scandium vanadium oxide Sc2V2O7 (C2/m, no. 12)
functional: r²SCAN+U
total magnetic moment per atom: 0.18 μ_B/atom

Zr2GaN (P63/mmc), (21-30) surface
functional: r2SCAN
surface energy per unit area: 1.79 J/m²

potassium thioantimonite (P213, no. 198)
functional: diffusion Monte Carlo on cohesion (with LDA's fixed nodes)
DMC cohesive energy: 3.22 eV atom⁻¹

rubidium lithium cadmium telluride RbLiCdTe2 (I-4m2, no. 119)
functional: r²SCAN+rVV10
total magnetic moment per atom: 0.00 μ_B/atom

zinc vanadium oxide Zn2VO4 (Imma, no. 74)
functional: r²SCAN+U
total magnetic moment per atom: 0.00 μ_B/atom

Sc2TiO5 (Cmc21)
functional: an optimally tuned hybrid (PBE-based)
theoretical direct–fundamental bandgap difference (optimally tuned hybrid functional): 0.04 eV
optimally tuned short-range exact-exchange fraction: 25.0 %
spatial spread of the Wannier orbital on which the hybrid functional is tuned: 1.09 Å²

manganese aluminum boride Mn3Al2B2 (Cmmm, no. 65), (150) face
functional: r2SCAN
vacuum work function: 4.94 eV

intermetallic Fe5Co4 (I4/mmm, no. 139), (310) face
functional: r2SCAN
surface energy per unit area: 2.89 J/m²

orthorhombic ditungsten carbide
functional: PBEsol
mass density: 17.09 g/cm^3
formation energy with respect to competing phases: 66 meV atom⁻¹
Fermi-level density of states: 0.47 per eV per atom
experiment: W2C (phase not stated): density 17.15 g/cm³ (given as specific gravity)

ordered CdTe0.2Se0.8 (I-4, no. 82)
functional: r²SCAN+rVV10
bulk modulus B0: 51 GPa

Li2SnSiS4 (I-42m), (101) surface
functional: r²SCAN+rVV10
ionization energy: 5.39 eV

La2Hf2O7 (Ama2)
functional: r2SCAN
total magnetic moment per atom: 0.00 μ_B/atom

intermetallic Pt2TlBi (P-6m2, no. 187)
functional: rev-vdW-DF2
formation energy per atom: -0.16 eV atom⁻¹

Al2BeSiN4 (Pmn21, no. 31), (110) face
functional: r2SCAN
ionization energy: 6.08 eV

ordered AgIn0.5Ga0.5Te2 (I-4, no. 82)
functional: derived from G0W0@HSE06
G0W0 correction to the HSE06 band gap: 0.24 eV

Lu2NiRhO6 (P21/c)
functional: r²SCAN+U
highest magnetic moment on any atom: 1.61 μB
magnetisation μ0M: 0.107 T
absolute DOS spin polarization at EF: 100 %
energy gain of the FM state over the most stable alternative spin configuration: 23 meV per magnetic atom

intermetallic YZn10Al2 (Fmmm, no. 69)
functional: r2SCAN
mass density: 6.57 g/cm^3
formation energy with respect to competing phases: 23 meV atom⁻¹
cohesion energy: 2.19 eV atom⁻¹
Fermi-level density of states: 0.22 per eV per atom

Sr3Si2As4 (C2/c, no. 15)
functional: diffusion Monte Carlo on cohesion (with LDA's fixed nodes, against r²SCAN)
DMC correction to E_coh: -0.08 eV atom⁻¹

thulium silver sulfide TmAgS2 (I41md, no. 109)
functional: HSE06+D3
remark: 4f moments left out
total magnetic moment per atom: 0.00 μ_B/atom

sodium tetrafluoroferrate (P21/c, no. 14)
functional: r²SCAN+U
V/N: 12.8 A^3/atom
experiment: volume 12.99 Å³/atom (diffraction)

SbHPOBr3F6 (Pnma, no. 62)
functional: r²SCAN+rVV10
total magnetic moment per atom: 0.00 μ_B/atom

cubic perovskite sodium magnesium hydride
functional: r2SCAN
V/N: 11.2 A^3/atom
experiment: NaMgH3 (Pnma): volume 11.38 Å³/atom (diffraction)

C-type promethium oxide
functional: r2SCAN
formation energy per atom: -3.67 eV atom⁻¹

Ca2NF (R-3m)
functional: r2SCAN
mass density: 3.07 g/cm^3
formation energy with respect to competing phases: -70 meV atom⁻¹
cohesion energy: 4.72 eV atom⁻¹